We ran DFT (r2SCAN) on Bi substituting for Pb (next to 1 S and 5 Se) in Pb2SeS (P4/nmm) (1 in 16) (remark: doubtful) and found that its substitution energy E_sub is 0.9 eV.
When Te_Mo in wolframite-type magnesium molybdate (1-in-4 replacement) is calculated with TASK, the computed largest gap near E_F is 3.381 eV and the computed E_LUMO − E_HOMO is 3.381 eV. In the lab, undoped MgMoO4 (C2/m) shows a band gap of 4.97 eV (single crystal, optical absorption edge).
When monoclinic CdZnMgS2Se (Cc, no. 9) is calculated with hybrid DFT (HSE06), the absorption edge at α = 10 μm⁻¹ is 4.402 eV, the R(589 nm) is 15.06 %, the refractive index at a wavelength of 589 nm is 2.268, the optical constant k at λ = 589 nm is 0.000, the refractive index at a wavelength of 193 nm is 2.515 and the optical constant k at λ = 193 nm is 1.460.
We ran DFT (PBEsol) on Cu2ZnAlTe4 (Fmm2) and found that its computed bandgap is 0.0 eV.